First-principles data

We ran evGW0@PBEsol on Ga4PAs3 (Pm) and found that its calculated maximum bandgap in the neighbourhood of the Fermi energy is 1.532 eV and its calculated electronic gap between occupied and empty levels is 1.532 eV. In experiments on Ga4PAs3 (alloy, F-43m), the band gap is 1.72 eV (film, photoluminescence).
We ran HSE06 on an Al<sub>Zn</sub> center (site 4 of 5) in Hg<sub>3</sub>Zn<sub>5</sub>S<sub>8</sub> (Pm, no. 6) (site fraction 1/10) and found that its calculated maximum bandgap in the neighbourhood of the Fermi energy is 1.606 eV and its calculated electronic gap between occupied and empty levels is 0.000 eV.
When a neutral H vacancy in Li4HF3 (Pm-3m) (32-atom cell) is calculated with PBEsol, the calculated maximum bandgap in the neighbourhood of the Fermi energy is 3.413 eV and the calculated electronic gap between occupied and empty levels is 1.530 eV.
When a Sc<sub>Sr</sub> center (6-fold site) in strontium pyrotantalate (Cmcm, no. 63) (doped with 25% scandium) is calculated with rev-vdW-DF2, the calculated maximum bandgap in the neighbourhood of the Fermi energy is 2.841 eV and the calculated electronic gap between occupied and empty levels is 0.000 eV. Measurements on undoped Sr2Ta2O7 (Cmcm) find a band gap of 4.6 eV.
We ran HSE06 on a Bi<sub>Sc</sub> center in scheelite-type scandium orthovanadate (site fraction 1/8) and found that its calculated maximum bandgap in the neighbourhood of the Fermi energy is 3.351 eV and its calculated electronic gap between occupied and empty levels is 3.351 eV. When undoped ScVO4 (I41/amd) is measured, the optical gap is 3.49 eV (77 K, lowest band of the luminescence excitation spectrum).
We ran HSE06 on a neutral V<sub>Al</sub> center (next to 2 As and 2 Sb) in In<sub>3</sub>Al<sub>2</sub>AsSb<sub>4</sub> (Imm2, no. 44) (30 atoms/cell) (remark: doubtful: the moment doesn't fit the electron count, so bands are partly filled on this k-mesh) and found that its calculated maximum bandgap in the neighbourhood of the Fermi energy is 0.245 eV, its calculated electronic gap between occupied and empty levels is 0.000 eV, its net μ<sub>spin</sub> per cell is 1.5 Bohr magnetons and its maximum spin magnetic moment on a single atom is 0.331 Bohr magnetons.
When a N<sub>O</sub> center in SrLa<sub>2</sub>RuO<sub>6</sub> (R-3, no. 148) (site fraction 1/24) is calculated with evGW0@r²SCAN (remark: doubtful: the run may have ended in a false, metastable or unconverged electronic or spin state), the calculated maximum bandgap in the neighbourhood of the Fermi energy is 1.375 eV and the calculated electronic gap between occupied and empty levels is 1.375 eV.
When a neutral V<sub>Te</sub> center (next to 1 In) in BiInTe<sub>3</sub> (P-1, no. 2) (30 atoms/cell) is calculated with HSE06+D3(BJ), the calculated maximum bandgap in the neighbourhood of the Fermi energy is 1.096 eV and the calculated electronic gap between occupied and empty levels is 1.096 eV.
We ran HSE06 on a neutral Vac<sub>O</sub> center (site 4 of 4) in MgMnVP<sub>2</sub>O<sub>8</sub>F<sub>2</sub> (P-1, no. 2) (30 atoms/cell) (remark: doubtful) and found that its calculated maximum bandgap in the neighbourhood of the Fermi energy is 1.345 eV.
We ran optB88-vdW on a neutral H<sub>i</sub> center in TiSiC<sub>2</sub> (P-4m2, no. 115) (32 atoms/cell) and found that its calculated maximum bandgap in the neighbourhood of the Fermi energy is 0.620 eV and its calculated electronic gap between occupied and empty levels is 0.000 eV.
When a neutral V<sub>O</sub> center (next to 1 Ge and 1 Si) in GeSiO<sub>4</sub> (P222<sub>1</sub>, no. 17) (24 atoms/cell) is calculated with HSE06, the calculated maximum bandgap in the neighbourhood of the Fermi energy is 6.035 eV and the calculated electronic gap between occupied and empty levels is 6.035 eV.
We ran HSE06 on Sr substituting for Ca (site 1 of 2) in Ca4SnTe5 (I4/mmm) (25% Sr) (remark: doubtful: differences from other cells or methods may come from unequal k-meshes, smearings or other settings) and found that its calculated maximum bandgap in the neighbourhood of the Fermi energy is 1.068 eV and its calculated electronic gap between occupied and empty levels is 1.068 eV.
When As substituting for N (site 4 of 8) in Y3Sc5N8 (Cm) (1 in 16) is calculated with CAM-B3LYP, the calculated maximum bandgap in the neighbourhood of the Fermi energy is 3.371 eV and the calculated electronic gap between occupied and empty levels is 3.371 eV.
We ran HSE06 on a Zn<sub>Ta</sub> center in wolframite-type gallium orthotantalate (site fraction 1/4) and found that its calculated maximum bandgap in the neighbourhood of the Fermi energy is 3.069 eV, its calculated electronic gap between occupied and empty levels is 0.500 eV, its net μ<sub>spin</sub> per cell is 3 Bohr magnetons and its maximum spin magnetic moment on a single atom is 0.738 Bohr magnetons. Experiment gives undoped GaTaO4 (P2/c) a band gap of 4.61 eV (powder, diffuse reflectance).
We ran HSE06 on a P<sub>O</sub> center (site 4 of 4) in β-trilithium tantalate (C2/c, no. 15) (site fraction 1/16) and found that its calculated maximum bandgap in the neighbourhood of the Fermi energy is 1.344 eV, its calculated electronic gap between occupied and empty levels is 1.279 eV, its net μ<sub>spin</sub> per cell is 1 Bohr magnetons and its maximum spin magnetic moment on a single atom is 0.347 Bohr magnetons. Experiment gives undoped Li3TaO4 (C2/c) a smallest direct gap of 4.85 eV (diffuse reflectance).
We ran BLYP on a neutral V<sub>Zn</sub> center (site 1 of 5) in MgZn<sub>7</sub>O<sub>8</sub> (Cm, no. 8) (32 atoms/cell) and found that its calculated maximum bandgap in the neighbourhood of the Fermi energy is 1.406 eV and its calculated electronic gap between occupied and empty levels is 0.000 eV.